First-principles data

formula & symmetry & case & observed & functional & remark & result \\
\hline
orthorhombic ordered Sc₀.₅Al₀.₅N & Amm2 & - & - & HSE & - & calculated band gap 1.68 eV \\
trigonal Bi₂Ni₂LaMg & P-3m1 & - & - & PET-OMat-S (machine-learned potential) & - & volume 21.8 Å3/atom \\
cubic magnesium telluride (MgTe) & F-43m & +2% uniaxial strain along [001] & unstrained MgTe (F-43m): band gap 3.6 eV & HSE12 & - & calculated band gap 3.47 eV \\
rhombohedral AlZnScO₄ & R3m & - & - & GGA-PBEsol & - & volume 10.8 Å3/atom \\
anatase hafnium oxide & - & +2% uniaxial strain along [001], other dimensions held & unstrained HfO2 (monoclinic, P21/c): smallest direct gap 5.61 eV (powder, 300 K, diffuse reflectance) & PBE0 & - & calculated lowest direct bandgap 7.140 eV \\
2H-tungsten diselenide & P6₃/mmc & -1% uniaxial strain along [11-20] & WSe2 (P63/mmc): band gap 1.2 eV (n-type) & HSE06+D3(BJ) & - & calculated band gap 1.49 eV \\
rhombohedral ordered Sn₂.₅Si₁.₅C & R3m & - & - & GGA-PBEsol & - & average DOS within approximately ±0.2 eV of the Fermi level 0.309 states/eV per atom \\
CsHO & Cmc21 & - & - & GGA-PBEsol & - & calculated band gap 3.93 eV \\
Ti4RuAlN2 & P-6m2 & - & - & PET-MAD-S 1.6 (machine-learned potential) & - & enthalpy of formation -1.27 eV per atom \\
orthorhombic Ga₂NP & Pmm2 & - & - & r²SCAN & - & enthalpy of formation -0.38 eV per atom \\
hexagonal WZrSi & P-62m & - & - & HSE & - & average DOS within approximately ±0.2 eV of the Fermi level 0.758 states/eV per atom \\
WMoPt2 & P4/mmm & - & - & GGA-PBEsol & - & Debye temperature Θ_D from the average sound velocity 396.4 K \\
orthorhombic InBiZnS₄ & Imma & - & - & GGA-PBEsol & - & lowest zone-centre optic mode frequency (negative when imaginary) 28.89 1/cm \\
Sr2Fe2OS2F2 & I4/mmm & - & - & r²SCAN+rVV10 & - & net magnetization 0.89 Bohr magnetons per atom \\
triclinic GePb₃SiC₄Sn & P1 & - & - & HSE & - & enthalpy of formation 0.97 eV per atom \\
cubic xenon (Xe) & Pm-3n & - & - & r²SCAN+D3(BJ) & without LO-TO splitting & highest phonon wavenumber at q = 0 (without LO–TO splitting) 62 1/cm \\
trigonal ordered Ga₀.₅Al₀.₅As₀.₅Sb₀.₅ & P3m1 & - & - & r²SCAN+D4 & - & volume 25.6 Å3/atom \\
Hf2Zr2Se4STe3 & Pm & - & - & HSE06+D3(BJ) & - & average DOS within approximately ±0.4 eV of the Fermi level 0.110 states/eV per atom \\
orthorhombic Co₄Lu₂GdLaSi₄ & Imm2 & - & - & HSE & doubtful: it relaxed to a cell whose proportions differ from the given one's by over 8% & net magnetization 0.58 Bohr magnetons per atom \\
tetragonal Al₂BAs₃ & I-4m2 & +0.75% biaxial strain in the (001) plane & - & PET-OMAD-S+D3(BJ) (machine-learned potential) & - & average lattice thermal conductivity at room temperature 37.98 W/(m K); κ_L (⊥ c, 300 K) 44.72 W/(m K); mean κ_lat of the monoisotopic crystal at room temperature 38.35 W/(m K) \\
9R-BaRuO3 & R-3m & - & - & HSE & - & calculated band gap 0.00 eV \\
monoclinic HgCdZnSe₂Te & Cm & - & - & M06 & - & calculated band gap 0.64 eV \\
tetragonal ordered In₀.₄Ga₀.₂Al₀.₄Sb & I-4m2 & - & - & GW (G0W0 from HSE06) & - & calculated band gap 1.23 eV \\
tetragonal ZnRuNbHf & I4/mmm & - & - & HSE & - & enthalpy of formation -0.30 eV per atom \\
monoclinic ordered Mg₀.₅Hg₀.₅S & Cm & - & - & r²SCAN & without LO-TO splitting & highest phonon wavenumber at q = 0 (without LO–TO splitting) 347 1/cm \\
tetragonal Ga₂RhRu & P4/mmm & - & - & rSCAN & - & average DOS within approximately ±0.2 eV of the Fermi level 0.301 states/eV per atom; avg. Fermi velocity v_F 7.084 10⁵ m/s \\
tetragonal ordered Mg₀.₅Cd₀.₅Te & P-4m2 & +2.4% biaxial strain in the (001) plane & - & r²SCANh & - & calculated band gap 2.35 eV \\
Sc3Cu2Zn & P4/mmm & -0.5% uniaxial strain along [110] & - & r²SCAN & - & lowest zone-centre optic mode frequency (negative when imaginary) 103.5 1/cm \\
tetragonal iron(II) oxide (FeO) & P4₂/mmc & - & FeO (Fm-3m): ordered moment 4.03 μB (for Fe, for the composition Fe₀.₉₉O, at 8 K, by neutron diffraction, on a powder) & HSE & not the ground state; doubtful: it relaxed to a cell whose proportions differ from the given one's by over 8% & maximum atom-resolved spin moment 3.596 μ_B \\
monoclinic NiCuGe₃O₈ & Cm & - & - & SOGGA & - & calculated band gap 0.22 eV \\
ZnRuGa & Cmcm & - & - & HSE & - & lowest zone-centre optic mode frequency (negative when imaginary) 58.35 1/cm \\
orthorhombic ordered Mg₀.₆Zn₀.₂Cd₀.₂ & Imm2 & at 1.5 GPa & - & HSE & - & calculated band gap 0.00 eV \\